Computed values

* KAuTe5 in Ibam: MACE-MPA-0+D3(BJ) (machine-learned potential) (remark: doubtful: it relaxed to a cell whose proportions differ from the given one's by over 8%) bulk modulus 26 GPa
* ordered HgS0.25Se0.5Te0.25 in P3m1: Stillinger-Weber (force field) bulk modulus 51 GPa
* ordered CoSi0.25Ge0.75 in R3: SevenNet-l3i5 (machine-learned potential) bulk modulus 165 GPa
* B2 W0.5Mo0.5 in Pm-3m, starting model isostructural with CsCl: EAM (force field) bulk modulus 295 GPa
* Ge2Si in Pmn2_1: DFT-LDA bulk modulus 82 GPa
* Al2TaSbO8 in P2: PET-OMAD-S (machine-learned potential) bulk modulus 207 GPa
* cubic perovskite BaTiO3: GGA-PBEsol bulk modulus 180 GPa [lab value: bulk modulus = 200 GPa (cubic perovskite)]
* beta-CoAl: MEAM (force field) bulk modulus 163 GPa [lab value: bulk modulus = 162 GPa (CsCl type)]
* LiBF4 in P-43m: GGA-PBEsol bulk modulus 43 GPa
* ordered Sn0.5Si0.5O2 in P2_12_12: MACE-MPA-0 (machine-learned potential) bulk modulus 229 GPa
* ordered Hf0.75Zr0.25O2 in C222: PET-OMat-S (machine-learned potential) bulk modulus 183 GPa
* PdAgCu2 in P4/mmm: PET-OMAD-S (machine-learned potential) bulk modulus 149 GPa
* PbGe3 in P6_3mc: PET-MAD-S 1.6 (machine-learned potential) bulk modulus 52 GPa
* RbCdSb in P4/nmm, lattice fixed to that of KCdSb: PET-OMAD-S (machine-learned potential) bulk modulus 31 GPa
* W2PtGa5 in P4/mmm: PET-OMat-S (machine-learned potential) bulk modulus 149 GPa
* Lu4PtAuAg2 in R-3m: PET-OMAD-S (machine-learned potential) bulk modulus 97 GPa
* HfZrN2 in P4/mmm: PET-OMAD-S (machine-learned potential) bulk modulus 255 GPa
* Li4AsCl in R-3m: GGA-PBEsol bulk modulus 21 GPa
* Rb4GaTaF12 in P-3m1: PET-MAD-S 1.6 (machine-learned potential) bulk modulus 21 GPa
* Ge5Si9 in Cm: PET-MAD-S 1.6 (machine-learned potential) bulk modulus 81 GPa
* PtAuCu2Zn4 in Pmmm: SevenNet-l3i5 (machine-learned potential) bulk modulus 135 GPa
* Mg3Ag2Te4 in P-43m: GGA-PBEsol bulk modulus 41 GPa
* Pt2IrIn in P4/mmm: MACE-MPA-0 (machine-learned potential) bulk modulus 207 GPa
* WMoTe4 in P-6m2: rev-vdW-DF2 bulk modulus 40 GPa
* ordered AlTe0.25Se0.5S0.25 in P3m1: PBE+D3(BJ) bulk modulus 30 GPa
* CoCu3 in C2/m: PET-OMat-S (machine-learned potential) bulk modulus 155 GPa
* ordered Hg0.5Zn0.5S0.5Se0.5 in P3m1: Stillinger-Weber (force field) bulk modulus 71 GPa
* PtPdSi in F-43m: PET-MAD-S 1.6 (machine-learned potential) bulk modulus 175 GPa
* L12 PtNi3 in Pm-3m: PET-OMat-S (machine-learned potential) bulk modulus 207 GPa
* MoSSe in P6_3mc: PBE+D3(BJ) bulk modulus 60 GPa
* fcc Al: r²SCAN+rVV10 bulk modulus 94 GPa [lab value: bulk modulus = 70 GPa (approximate)]
* beta-Co: GGA-PBE bulk modulus 217 GPa [lab value: bulk modulus = 182 GPa (300 K)]